Calculated properties

GGA-PBEsol predicts that Ag2CuIn (space group P3m1) (-1.5% biaxial strain in the (0001) plane) has a lattice strain Δd/d_0 of the (0001) planes of 1.605 %.

GGA-PBEsol predicts that Pb2Ru (space group P42/mnm) has an average volume per atom of 26 Å³ per atom.

PBE+U gives NiLiAs2O7 (space group P21) a lattice parameter a of 4.957 angstrom, a b-axis length of 8.262 angstrom, a cell parameter along the c axis of 7.415 angstrom and a cell angle beta (conventional cell) of 109.3 °.

PBE0 gives CuAgCl2 (space group P3m1) (+1.2% biaxial strain parallel to (0001)) a theoretical band gap E_g of 2.8 eV.

When GaS (P63/mmc) is measured, the volume is 21.57 Å³/atom (diffraction). PBE+D3(BJ) gives gallium monosulfide (GaS) (space group P63mc) an average volume per atom of 22 Å³ per atom.

vdW-DF2 predicts that AlB2-type yttrium disilicide has a density of states within about 0.2 eV of the Fermi energy of 0.623 states/eV per atom and a mean magnitude of the group velocity on the Fermi surface of 6.532 10⁵ m/s.

rev-vdW-DF2 predicts that ScGe2SbTe5 (space group P3m1) has a lattice parameter a of 4.215 angstrom, a cell parameter along the c axis of 17.05 angstrom, a density ρ of 6.013 g/cc and an avg. NN distance r_NN of 2.932 angstrom.

GGA-PBE predicts that Co10NiCu (space group P3m1) (+1.6% biaxial strain in the (0001) plane) has an average volume per atom of 11 Å³ per atom.

r²SCAN predicts that hcp elemental ruthenium (remark: without LO-TO splitting) has a top zone-centre optical mode of 260 1/cm.

revTPSS predicts that cubic perovskite BaRuO3 (space group Pm-3m) (+2.25% shear strain between [110] and [001]) (remark: doubtful) has a strain energy of 1.849 meV per atom and a shear stress τ of 2.009 GPa.

RPBE predicts that Be2HgS3 (space group P63mc) (remark: doubtful; without LO-TO splitting) has a top zone-centre optical mode of 636 1/cm.

GGA-PBE gives HfZrPb2O6 (space group P4/mmm) (at the lattice parameters of Pb2ZrTiO6) an arithmetic mean of the Voigt and Reuss shear moduli of 96.69 GPa, a VRH Young's modulus of 252.4 GPa, an elastic stiffness constant C11 of 343.2 GPa, an elastic stiffness constant C12 of 200.1 GPa and an elastic stiffness constant C13 of 115.7 GPa.

revPBE gives Zr3GeO8 (space group Immm) (-1% uniaxial strain along [010]) a theoretical band gap E_g of 2.1 eV.

PET-MAD-S 1.6 (machine-learned potential) gives Al2Pb (space group Immm) an average volume per atom of 22 Å³ per atom.

rev-vdW-DF2 predicts that ordered RuGe0.75Si0.25 (space group R3) (-1.5% biaxial strain parallel to (0001)) (remark: doubtful: the gap is so narrow that the bands may be crossed or inverted) has a theoretical band gap E_g of 0.1 eV.

PET-MAD-S 1.6 (machine-learned potential) gives Ga2In3AlN6 (space group Amm2) an average volume per atom of 11 Å³ per atom.

GGA-PBE gives ReK2Cl3Br3 (space group R3m) (sheared by +3% between the [0001] and [1-100] axes) an avg. NN distance r_NN of 2.692 angstrom, a shortest Re–neighbor distance in the first coordination shell of 2.371 angstrom and a maximum distance from Re to its first-shell neighbors of 2.533 angstrom.

In the lab, CdTiO3 (phase not stated) shows a formation enthalpy of -1231.8 kJ/mol (298 K). MACE-MPA-0 (machine-learned potential) predicts that cadmium metatitanate (CdTiO3) (space group R3c) has a formation energy from the elements of -2.4 eV/atom.

MACE-MPA-0 (machine-learned potential) predicts that Pd3Rh3SbBi5 (space group Cm) (+2.4% axial strain in the [010] direction) has an average volume per atom of 22 Å³ per atom.

r²SCAN predicts that half-Heusler PtHfGe has a CBM effective mass of 0.97 m_0.

GGA-PBE predicts that Ruddlesden-Popper Sr2SnO4 (space group I4/mmm) has a reciprocal of the direction-averaged inverse hole effective mass of 1.404 m_0.

mBJ predicts that Li2TaNbO6 (space group Fm-3m) (at 10 GPa) (remark: doubtful) has a CBM effective mass of 0.52 m_0.

r²SCAN gives Ti2Cr2Zn2O9 (space group P-3c1) a magnetic moment of 0.0 μB per atom.

CHGNet 0.3.0 (machine-learned potential) predicts that ordered Ga0.25Al0.75N (space group P-43m) (under an applied pressure of 16 GPa) has an average volume per atom of 10 Å³ per atom.